DFT results

- Al$_{2}$B$_{2}$SbP$_{3}$ (space group No. 42): DFT (r2SCAN) (remark: doubtful: the gap is so narrow that the bands may be crossed or inverted) calculated lowest direct band-gap energy E$_{dir}$ 0.181 eV
- rock-salt magnesium oxide, -1.6% biaxial strain in the (001) plane: GW (G0W0@LDA) calculated lowest direct band-gap energy E$_{dir}$ 7.402 eV; vs expt.: unstrained MgO (Fm-3m): band gap 7.7 eV (direct, optical)
- In$_{7}$P$_{4}$As$_{3}$ (space group No. 8): HSE06@PBE calculated lowest direct band-gap energy E$_{dir}$ 0.845 eV
- CuAlCl2Br2 (space group Cm): DFT-LDA calculated lowest direct band-gap energy E$_{dir}$ 1.468 eV; vs expt.: CuAlCl2Br2 (alloy, P-42c): optical gap 4.39 eV (diffuse reflectance onset)
- HfZrSe4 (space group I-4m2): rSCAN calculated lowest direct band-gap energy E$_{dir}$ 0.688 eV
- GaAsP$_{2}$Te$_{6}$ (space group No. 4): HSE06@PBE (remark: doubtful: the step to a band edge, which was taken from another method's bands, may not hold here) calculated lowest direct band-gap energy E$_{dir}$ 0.637 eV
- germanium selenide (GeSe), 2D sheet, +0.8% biaxial strain in its plane: HSE06@PBE calculated lowest direct band-gap energy E$_{dir}$ 1.333 eV
- alpha-cristobalite-like carbon dioxide, -1.2% biaxial strain in the (001) plane: GW (G0W0@PBE) calculated lowest direct band-gap energy E$_{dir}$ 9.843 eV
- Ba$_{3}$Ge$_{2}$ (space group No. 96): hybrid DFT (HSE06) calculated lowest direct band-gap energy E$_{dir}$ 0.922 eV
- SnCdS$_{2}$ (space group No. 187): PBE0@PBE calculated lowest direct band-gap energy E$_{dir}$ 1.814 eV
- fluorite ceria, +4.5% uniaxial strain along [111]: DFT (r2SCAN) calculated lowest direct band-gap energy E$_{dir}$ 2.210 eV; vs expt.: unstrained CeO2 (cubic fluorite, Fm-3m): smallest direct gap 3.27 eV (powder, UV-vis absorption)
- cristobalite-type germanium dioxide (space group No. 92), +1.2% biaxial strain in the (001) plane: HSE06@PBE calculated lowest direct band-gap energy E$_{dir}$ 5.284 eV; vs expt.: unstrained GeO2 (rutile, P42/mnm): band gap 4.68 eV (10 K, optical absorption)